Ir1 Na1 Se2 in R-3m, no. 166 by HSE06 => softest optical mode frequency at q = 0 (negative if unstable) 102.5 cm-1
Hf1 Nb4 Ta3 in P4/mmm, no. 123 by PET-OMat-S (machine-learned potential) => G_VRH 16.59 GPa, aggregate Young's modulus Y (VRH) 48.08 GPa, c11 181.8 GPa, c12 156.6 GPa, c13 138.4 GPa, c33 193.5 GPa
Ti2TaRh in P4/mmm by HSE06 (remark: without LO-TO splitting) => top zone-centre optical mode 296 cm-1
Zn2Cd3S2Te3 in Imm2 by PET-MAD-S 1.6+D3(BJ) (machine-learned potential) => formation energy -0.67 eV per atom
F1 Rb3 Se1 in Pm-3m, no. 221 by r²SCAN+D3(BJ) => formation energy -1.94 eV per atom
LaSc3O6 in R3 by PBEsol => incompressibility 159 GPa
rock-salt lead monotelluride in Fm-3m, no. 225, under uniaxial strain of +0.75% in the [110] direction by r²SCAN (remark: without LO-TO splitting) => top zone-centre optical mode 21 cm-1; vs observed: unstrained PbTe (rock salt, Fm-3m): highest zone-centre phonon 18 cm⁻¹ (5 K, optical spectroscopy)
Cs1 Cu1 Se1 in Cmcm, no. 63 by AM05 (remark: doubtful: it relaxed to a cell whose proportions differ from the given one's by over 8%) => hole eff. mass (directional harmonic avg.) 0.945 m₀
Ni2 Pt1 Ru1 Si2 in P4mm, no. 99 by rev-vdW-DF2+SOC => density of states within about 0.2 eV of the Fermi energy 0.716 states/eV per atom
Al3 Cu1 Pt2 Y3 in P-62m, no. 189 by MACE-MPA-0 (machine-learned potential) => incompressibility 93 GPa
S4 Sn1 Ti1 in P3m1, no. 156 by PET-OMat-S+D3(BJ) (machine-learned potential) (remark: without LO-TO splitting) => top zone-centre optical mode 375 cm-1
Br4 In1 Na2 Tl1 in P2/m, no. 10 by r²SCAN+rVV10 => theoretical electronic band gap 2.68 eV
Br4 Cs2 In1 K1 in P2/m, no. 10, P = 1.5 GPa by PBEsol => softest optical mode frequency at q = 0 (negative if unstable) 17.13 cm-1, average high-frequency dielectric constant 3.444, directionally averaged long-wavelength refractive index 1.856
BeHg3S4 in I-42m by r²SCAN+D3(BJ)-ATM => softest optical mode frequency at q = 0 (negative if unstable) 26.55 cm-1
Hf5 In1 Pt4 in C2/m, no. 12 by HSE06 => formation energy -0.87 eV per atom
Al2 Ga1 N3 in P4/nmm, no. 129, -1.2% (110) biaxial strain by r²SCAN => strain energy 3.799 meV per atom, ⟨σ_∥⟩ (tension positive) -5.854 GPa
Ca1 Cd1 Na1 Sb1 in F-43m, no. 216 by HSE06 => theoretical direct gap E_g,dir 0.257 eV
Ag1 Al3 in Pmmm, no. 47 by SCAN => density of states within about 0.2 eV of the Fermi energy 0.315 states/eV per atom
Cs3WO3F3 in R3 by HSE06 => theoretical electronic band gap 6.23 eV
Ag4 Au1 in I4/m, no. 87 by LDA => formation energy -0.04 eV per atom
As1 Au1 Ca1 in P-6m2, no. 187 by HSE06 (remark: without LO-TO splitting) => top zone-centre optical mode 180 cm-1
Au2Ag2In in C2/m by PBEsol => softest optical mode frequency at q = 0 (negative if unstable) 68.72 cm-1, λ_e-ph 0.310, electron mean free path at 300 K 17.18 nm
Br2 Cl4 Tl2 Zr1 in C2/m, no. 12 by PBEsol => volume per atom 29.2 Å^3/atom
PdGe in P4/nmm by PBEsol => phonon-limited basal-plane resistivity at 300 K 12.39 μΩ-cm, phonon-limited electrical resistivity ρ_c at 300 K 6.868 μΩ-cm, λ_e-ph 0.244, electron mean free path at 300 K 18.11 nm; vs observed: PdGe (Pnma): resistivity 30 μΩ cm (film, 295 K)